## PdNi₂(112̄0) slab (space group P3̄m1), 3.9 Å film
GGA-PBEsol results
spin polarisation near the Fermi level: -77.65 %
largest spin moment on one atom: 0.911 μB

## K₂AgInCl₆ (space group Fm3̄m)
GGA-PBEsol results
longitudinal speed of sound in a polycrystal: 3.823 km/s
transverse speed of sound in a polycrystal: 1.713 km/s
elastic Debye temperature: 191.9 K

## Mg5Al2Zn (space group Amm2)
GGA-PBEsol results
density of states within about 0.4 eV of the Fermi level: 0.398 states/eV per atom

## Cd3ZnSe3S (space group Pm)
PET-OMat-S+D3(BJ) (machine-learned potential) results
formation energy: -0.61 eV per atom

## InI (space group Cmcm), (100) surface, 4.7 Å film
PBE0@PBE results
electron affinity: 2.77 eV

## ordered Mg₀.₂₅Zn₀.₇₅O (space group P3m1), Mn_{Zn} defect (site 3 of 3), 1 in 12
TPSS results
remark: doubtful
calculated widest gap near the Fermi level: 0.781 eV
expt.: Mg0.25Zn0.75O (alloy, wurtzite, P63mc): band gap 3.8 eV (film, 300 K, optical absorption)

## TaSiC₂(112̄0) slab (space group R3m), 8.0 Å film
SevenNet-l3i5 (machine-learned potential) results
surface energy: 1.76 J/m²

## W(111) slab, 14.6 Å film
GGA-PBEsol results
surface energy: 3.84 J/m²
expt.: W (Im-3m): mean surface energy 2.9 J/m² (crystal-vapour)

## InGa₅AsP₂Sb₃ (space group Cm)
GGA-PBE results
energy of mixing from InGa5As3Sb3 and InGa5P3Sb3 in the Cm structure: -0.472 meV/atom

## W₂Re₂S₄TeSe₃ (space group Pm)
r²SCAN+rVV10 results
remark: doubtful: it includes the strain energy of another functional's geometry
energy of mixing from WReS2Se2 and WReS2Te2 in the Pm structure: -0.195 meV/atom

## AlNbO4 (space group Cmmm)
HSE03 results
calculated widest gap near the Fermi level: 2.666 eV
calculated gap between filled and empty levels: 2.666 eV

## ScGaAlN₃ (space group P3m1), neutral Ga_{Al} defect, 24-atom cell
GGA-PBE results
mean outward shift of the defect site's first shell of neighbours: 0.038 Å
largest shift of a host atom: 0.039 Å

## MgV₂O₆(110) slab (space group C2/m), 13.0 Å film
GGA-PBE results
ionization potential: 7.46 eV

## HfTi₂VO₈ (space group P2/m), neutral v_{O} defect (next to 2 Ti and 1 V), 24-atom cell
WC results
net spin moment of the cell: 4 μB
largest spin moment on one atom: 1.686 μB

## CdHgBe2S4 (space group P3m1), (11-20) surface, 9.3 Å film
GGA-PBEsol results
ionization potential: 5.64 eV

## rock-salt ZrN(110) slab (space group Fm3̄m), 9.6 Å film
GGA-PBEsol results
density of states within about 0.2 eV of the Fermi level: 0.345 states/eV per atom

## Te-I(0001) slab, 15.9 Å film
GGA-PBE results
mean distance to the nearest neighbour: 2.848 Å
distance between the film's outermost nuclei: 12.94 Å
shortest distance between two atoms: 2.753 Å

## TaTe₄(110) slab (space group P4/mcc), 18.8 Å film
GGA-PBE results
work function: 3.96 eV

## Ge₆SiC (space group P3m1), B_{Ge} defect (site 3 of 6), 1 in 24
r²SCAN results
density of states within about 0.4 eV of the Fermi level: 0.091 states/eV per atom

## W₄Mo₃ (space group I4/mmm), neutral V_{W} defect (next to 8 Mo), 35-atom cell
GGA-PBEsol results
density of states within about 0.4 eV of the Fermi level: 0.554 states/eV per atom

## GeCrTe₃ (space group R3̄), two-dimensional (2D) nanosheet, 2 layers
HSEsol results
largest spin moment on one atom: 3.405 μB

## Cu₂GaAlO₄(112̄0) slab (space group P3̄m1), 4.4 Å film
r²SCAN+D3(BJ)-ATM results
electron affinity: 3.51 eV

## bcc Fe(111) slab, 5.6 Å film
WC results
net magnetic moment: 2.29 μB per atom

## ordered AlSb₀.₂₅As₀.₇₅ (space group P4̄3m)
PET-OMat-S (machine-learned potential) results
shear modulus (Hill average): 35.70 GPa
Young's modulus (Hill average): 89.84 GPa
elastic constant C11: 94.58 GPa
elastic constant C12: 45.54 GPa
elastic constant C44: 45.93 GPa
Poisson's ratio (Hill average): 0.258

## fluorite-type CoSi2 (space group Fm-3m), (111) surface, 12.3 Å film
GGA-PBEsol results
surface energy: 1.74 J/m²

## BiSI (space group Pnma), (010) surface, 8.3 Å film
HSE06@PBE results
calculated band gap: 2.88 eV
expt.: bulk BiSI (Pnma): optical gap 1.58 eV (light polarised E perpendicular to c)

## ZrVZn (space group Imma)
r²SCAN results
remark: doubtful: it includes the strain energy of another functional's geometry
energy of mixing from ZrV2 and ZrZn2 in the Fd-3m structure: 1.718 meV/atom

## C15 MgZn₂ (space group Fd3̄m), Sc_{Mg} defect, 1 in 8
SCAN results
density of states within about 0.4 eV of the Fermi level: 0.293 states/eV per atom

## In₄AsP₂Sb (space group P4̄2m)
PET-MAD-S 1.6 (machine-learned potential) results
bulk modulus: 57 GPa

## KMgSb(101̄0) slab (space group P6₃mc), 8.3 Å film
MACE-MPA-0 (machine-learned potential) results
surface energy: 0.34 J/m²

## Ti₃Co₃Ge₂Si (space group P3), neutral V_{Co} defect, 27-atom cell, from the pure elements
GGA-PBEsol results
formation energy: 1.90 eV

## wurtzite CuCl(112̄0) slab (space group P6₃mc), 5.7 Å film
GGA-PBE results
calculated band gap: 2.12 eV
expt.: bulk CuCl (γ): band gap 3.39 eV (0 K, direct)